C2O3F6 (P-1): theory against experiment

Volume: measured: 12.73 Å³/atom (diffraction) | calculated: PET-OMat-S+D3(BJ) (machine-learned potential) 13.13 Å³/atom; r²SCAN+rVV10 11.54 Å³/atom; HSE06+D3(BJ) 13.61 Å³/atom; r²SCAN+D3(BJ) 12.19 Å³/atom; rVV10 12.1 Å³/atom